Computed values

AcTiO₃Cl (No. 12)
functional: r²SCAN
atomic volume: 17.6 Å^3/atom

Na₃NdBi₂S₆ (No. 12)
functional: r²SCAN
atomic volume: 24.1 Å^3/atom

CrIr₅ (No. 189)
functional: r²SCAN
atomic volume: 13.9 Å^3/atom

Sc₄Ru₇As₆ (No. 229)
functional: r²SCAN
atomic volume: 15.6 Å^3/atom

CuNiPuO₆ (No. 102)
functional: r2SCAN+U
atomic volume: 11.1 Å^3/atom

lacunar spinel AlMo₄S₈ (No. 216)
functional: r²SCAN
atomic volume: 18.0 Å^3/atom
experiment: volume = 17.65 Å³/atom (diffraction)

Ba₆RhAg₃ (No. 14)
functional: r²SCAN
atomic volume: 41.8 Å^3/atom

YPdSn₃ (No. 65)
functional: r²SCAN
atomic volume: 24.7 Å^3/atom

MnSnGe2Br8 (P-1)
functional: r2SCAN+U+rVV10
atomic volume: 30.6 Å^3/atom

RbSnAs (No. 186)
functional: r2SCAN+rVV10
atomic volume: 33.0 Å^3/atom

Fe₅Pd₅Pt₂ (No. 12)
functional: r²SCAN
atomic volume: 14.1 Å^3/atom

K₂Th(BO₃)₂ (No. 166)
functional: r²SCAN
atomic volume: 14.7 Å^3/atom

MnNb₃(PO₄)₆ (No. 1)
functional: r2SCAN+U
atomic volume: 14.0 Å^3/atom

SrCa3Cu4 (P3m1)
functional: r2SCAN+rVV10
atomic volume: 27.2 Å^3/atom

Fe₃Pd (No. 225)
functional: r²SCAN
atomic volume: 12.9 Å^3/atom
experiment: Fe3Pd (Pm-3m): volume = 13.91 Å³/atom (diffraction)

Pt5InBi (P4/mmm)
functional: r²SCAN
atomic volume: 18.2 Å^3/atom